Computed values

| crystal | symmetry | system | method | remark | result | measured |
|---|---|---|---|---|---|---|
| SrCd2As2 | P-3m1, #164 | - | PBE | - | ρ_calc 5.781 g cm⁻³; mean nearest-neighbor separation 2.848 Å; unit-cell edge length a 4.523 Å; lattice parameter c 7.495 Å; average nearest-neighbor distance at the 6-coordinate Sr site 3.212 Å | a = 4.46, c = 7.42 Å |
| VWSb2 | P-3m1, #164 | - | PBE | - | ρ_calc 9.286 g cm⁻³; mean nearest-neighbor separation 2.757 Å; unit-cell edge length a 4.277 Å; lattice parameter c 5.400 Å; average nearest-neighbor distance at the 8-coordinate V site 2.785 Å | - |
| BiPd | P63/mmc, #194 | - | r2SCAN | - | ρ_calc 11.53 g cm⁻³; mean nearest-neighbor separation 2.853 Å; unit-cell edge length a 4.265 Å; lattice parameter c 5.768 Å; d_min(Pd–any atom) 2.853 Å | density = 11.88 g/cm³ (sobolevskite, X-ray density), a = 4.23, c = 5.69 Å (sobolevskite) |
| W6GaAl | Pm-3, #200 | -1.2% [110] uniaxial strain | PBEsol | - | ρ_calc 16.46 g cm⁻³; mean nearest-neighbor separation 2.539 Å; distance from gallium to the closest atom in its first coordination shell 2.744 Å; largest Ga–ligand distance in the first coordination shell 2.778 Å; avg. transverse strain εT 0.356 % | - |
| Ta2MoCN2 | P-6m2, #187 | - | PBEsol | - | ρ_calc 13.01 g cm⁻³; mean nearest-neighbor separation 2.189 Å; unit-cell edge length a 2.930 Å; lattice parameter c 8.546 Å; average nearest-neighbor distance at the 6-coordinate Mo site 2.168 Å | - |
| LuOBr | P4/nmm, #129 | - | PBEsol | - | ρ_calc 7.711 g cm⁻³; mean nearest-neighbor separation 2.462 Å; unit-cell edge length a 3.704 Å; lattice parameter c 8.503 Å; average nearest-neighbor distance at the 4-coordinate Lu site 2.148 Å | a = 3.77, c = 8.387 Å |
| WPI | P-6m2, #187 | - | PBE+D3(BJ) | - | ρ_calc 9.610 g cm⁻³; mean nearest-neighbor separation 2.621 Å; unit-cell edge length a 3.340 Å; lattice parameter c 12.22 Å; average nearest-neighbor distance at the 3-coordinate I site 2.804 Å | - |
| TaSbMo2O11 | R3m, #160 | - | PBE+D3(BJ) | - | ρ_calc 4.794 g cm⁻³; mean nearest-neighbor separation 1.802 Å; unit-cell edge length a 5.654 Å; lattice parameter c 25.17 Å; average nearest-neighbor distance at the 6-coordinate Sb site 1.969 Å | - |
| NaYS2 | R-3m | - | PBE | - | ρ_calc 3.192 g cm⁻³; mean nearest-neighbor separation 2.797 Å; unit-cell edge length a 3.980 Å; lattice parameter c 20.03 Å; average nearest-neighbor distance at the 6-coordinate Na site 2.936 Å | a = 3.96, c = 19.867 Å (302 K, diffraction) |
| Pb2SnTiO6 | P4/mmm, #123 | - | PBE | - | ρ_calc 8.492 g cm⁻³; mean nearest-neighbor separation 2.154 Å; unit-cell edge length a 4.055 Å; lattice parameter c 8.050 Å; average nearest-neighbor distance at the 6-coordinate Sn site 2.048 Å | - |
| SbBiSeTe2 | R3m, #160 | - | PBE+D3(BJ) | - | ρ_calc 7.192 g cm⁻³; mean nearest-neighbor separation 3.018 Å; unit-cell edge length a 4.242 Å; lattice parameter c 29.55 Å; average nearest-neighbor distance at the 6-coordinate Bi site 3.058 Å | - |
| Tl4C3 | R-3m, #166 | - | LDA | - | ρ_calc 11.05 g cm⁻³; mean nearest-neighbor separation 2.284 Å; unit-cell edge length a 3.789 Å; lattice parameter c 30.96 Å; average nearest-neighbor distance at the 4-coordinate Tl site 2.424 Å | - |
| KYTi2O6 | P4/mmm | - | r2SCAN | - | ρ_calc 4.589 g cm⁻³; mean nearest-neighbor separation 2.081 Å; unit-cell edge length a 3.872 Å; lattice parameter c 7.718 Å; average nearest-neighbor distance at the 6-coordinate Ti site 1.944 Å | - |
| Pb3HfZr2O9 | P4/mmm, #123 | - | PBE | - | ρ_calc 8.564 g cm⁻³; mean nearest-neighbor separation 2.256 Å; unit-cell edge length a 4.175 Å; lattice parameter c 12.53 Å; average nearest-neighbor distance at the 12-coordinate Pb site 2.953 Å | - |
| ZrTiV2Si4 | Pmmm, #47 | - | PBEsol | - | ρ_calc 5.178 g cm⁻³; mean nearest-neighbor separation 2.522 Å; unit-cell edge length a 3.532 Å; lattice parameter b 4.295 Å; lattice parameter c 7.469 Å; average nearest-neighbor distance at the 12-coordinate Zr site 2.798 Å | - |
| NaWOH3 | P-1 | - | PBE | - | ρ_calc 5.698 g cm⁻³; mean nearest-neighbor separation 1.907 Å; unit-cell edge length a 4.778 Å; lattice parameter b 5.009 Å; lattice parameter c 5.720 Å; average nearest-neighbor distance at the 6-coordinate W site 1.863 Å | - |
| Tl2Te5 | I4/m | - | PBEsol | - | ρ_calc 7.404 g cm⁻³; mean nearest-neighbor separation 2.923 Å; unit-cell edge length a 7.965 Å; lattice parameter c 7.402 Å; average nearest-neighbor distance at the 4-coordinate Tl site 2.908 Å | - |
| NbP | P63/mmc | started as NiAs type | PBEsol | - | ρ_calc 6.635 g cm⁻³; mean nearest-neighbor separation 2.523 Å; unit-cell edge length a 3.272 Å; lattice parameter c 6.689 Å; d_min(Nb–any atom) 2.523 Å | NbP (β, I41md): density = 6.54 g/cm³ (X-ray) |
| Au6InSn | P4/mmm, #123 | - | PBE | - | ρ_calc 15.24 g cm⁻³; mean nearest-neighbor separation 2.993 Å; unit-cell edge length a 4.253 Å; average nearest-neighbor distance at the 12-coordinate Au site 3.010 Å | - |
| Pd2Co2GeSi | P-6m2, #187 | - | PBEsol | not the ground state | ρ_calc 9.427 g cm⁻³; mean nearest-neighbor separation 2.429 Å; unit-cell edge length a 4.113 Å; lattice parameter c 5.187 Å; average nearest-neighbor distance at the 14-coordinate Co site 2.690 Å | - |
| TaVO5 | P2/m, #10 | - | r2SCAN | - | ρ_calc 6.476 g cm⁻³; mean nearest-neighbor separation 1.845 Å; unit-cell edge length a 6.160 Å; lattice parameter b 3.615 Å; lattice parameter c 7.211 Å; ∠(a, c) of the conventional cell 95.00 degrees | - |
| Fe3Co2Pt7 | P-4m2, #115 | - | PBEsol | - | ρ_calc 16.84 g cm⁻³; mean nearest-neighbor separation 2.645 Å; unit-cell edge length a 3.787 Å; lattice parameter c 11.36 Å; average nearest-neighbor distance at the 12-coordinate Pt site 2.683 Å | - |
| YGa2 | P6/mmm, #191 | - | r2SCAN | - | ρ_calc 6.069 g cm⁻³; mean nearest-neighbor separation 2.665 Å; unit-cell edge length a 4.173 Å; lattice parameter c 4.143 Å; average nearest-neighbor distance at the 3-coordinate Ga site 2.409 Å | a = 4.217, c = 4.111 Å (diffraction) |
| BaCaZr2O6 | P4/mmm | - | PBEsol | - | ρ_calc 5.311 g cm⁻³; mean nearest-neighbor separation 2.242 Å; unit-cell edge length a 5.866 Å; lattice parameter c 4.142 Å; average nearest-neighbor distance at the 6-coordinate Zr site 2.073 Å | - |
| Al3AsSb2 | Imm2, #44 | - | PBE | - | ρ_calc 3.982 g cm⁻³; mean nearest-neighbor separation 2.560 Å; unit-cell edge length a 4.286 Å; lattice parameter b 12.85 Å; lattice parameter c 6.048 Å; average nearest-neighbor distance at the 4-coordinate Al site 2.624 Å | - |
| TiTaNbC3 | P-3m1 | P-3m1 order with 0% unlike pairs | PBE | - | ρ_calc 9.079 g cm⁻³; mean nearest-neighbor separation 2.210 Å; unit-cell edge length a 3.139 Å; lattice parameter c 15.33 Å | - |
| layered perovskite Sr2MoO4 | I4/mmm | - | PBEsol | - | ρ_calc 5.757 g cm⁻³; mean nearest-neighbor separation 2.120 Å; unit-cell edge length a 3.879 Å; lattice parameter c 12.85 Å; average nearest-neighbor distance at the 6-coordinate Mo site 1.993 Å | a = 3.92, c = 12.84 Å (K2MgF4 type) |
| RhAl | P-6m2, #187 | - | PBE | - | ρ_calc 7.519 g cm⁻³; mean nearest-neighbor separation 2.554 Å; unit-cell edge length a 2.950 Å; lattice parameter c 3.805 Å; average nearest-neighbor distance at the 12-coordinate Rh site 2.752 Å | RhAl (Pm-3m): density = 8.1 g/cm³ (X-ray) |
| GaAlN2 | P-6m2, #187 | - | LDA | - | ρ_calc 5.093 g cm⁻³; mean nearest-neighbor separation 1.892 Å; unit-cell edge length a 3.277 Å; lattice parameter c 4.373 Å; average nearest-neighbor distance at the 5-coordinate Ga site 2.010 Å | - |
| Pb2ZrTiO6 | P4mm, #99 | - | PBEsol | - | ρ_calc 7.967 g cm⁻³; mean nearest-neighbor separation 2.035 Å; unit-cell edge length a 5.628 Å; lattice parameter c 4.273 Å; d_min(Pb–any atom) 2.518 Å | - |
| PbHfO3 | I4/m, #87 | - | PBE | - | ρ_calc 8.094 g cm⁻³; mean nearest-neighbor separation 2.033 Å; unit-cell edge length a 13.38 Å; lattice parameter c 3.974 Å; average nearest-neighbor distance at the 4-coordinate Hf site 2.015 Å | - |
| GdS | Fm-3m | +1.5% biaxial strain in the (11-20) plane | PBEsol | - | ρ_calc 7.328 g cm⁻³; mean nearest-neighbor separation 2.767 Å; distance from gadolinium to the closest atom in its first coordination shell 2.767 Å; largest Gd–ligand distance in the first coordination shell 2.802 Å; εzz (z normal to the (11-20) plane) -1.044 % | unstrained GdS (cubic, Fm-3m): density = 7.26 g/cm³ |